DFT results

Crystal; Space group; Case; Method; Remark; Result; measured
Pd25Te8V5; I4/m; -; DFT (PBEsol); -; ΔE_f -0.25 eV atom⁻¹; -
K2Se2Zn; Ibam; -; DFT (r2SCAN); -; ΔE_f -1.23 eV atom⁻¹; -
B2LaRu2; Fddd; -; DFT (r2SCAN); -; "rigidity modulus 58 GPa; Young's modulus 158 GPa"; -
In2O5Sn; Cmcm; -; an optimally tuned hybrid (PBE-based); -; "tuned short-range Fock exchange fraction α 25.9 %; spread Ω of the Wannier function used in the optimal tuning 0.98 Å²"; -
F5H2In; P-1; -; G0W0@r2SCAN; -; calculated G0W0 band gap 9.83 eV; -
β-tin monoselenide; Cmcm; -; optB86b-vdW; -; V/N 26.6 Å3/atom; SnSe (Fm-3m): volume = 27.27 Å³/atom (diffraction)
rock-salt sodium fluoride; Fm-3m; -; DFT (r2SCAN); -; "density 2.88 g/cm^3; E_coh 3.93 eV atom⁻¹"; density = 2.78 g/cm³ (villiaumite), cohesive energy = 181.8 kcal/mol
modified spinel magnesium orthosilicate; -; -; DFT (r2SCAN); -; ΔE_f -3.04 eV atom⁻¹; formation enthalpy = -2142 kJ/mol (β, 298 K)
O4TiW; P2/m; -; r2SCAN+U; -; net spin moment 0.00 μB/atom; -
copper metavanadate (CuV2O6); P-1; -; r2SCAN+U+rVV10; -; calculated energy gap 1.56 eV; -
AlV3O9; C2/c; (111) surface; DFT (r2SCAN); may be polar; surface energy σ 0.71 J m-2; -
B2O6PdZn (0001); R-3; -; HSE06, as a correction to r2SCAN+rVV10; about 1.8 eV more on a face of like energy; "ionisation energy calculated with HSE06 7.25 eV; HSE06 electron affinity of the most stable surface 3.92 eV"; -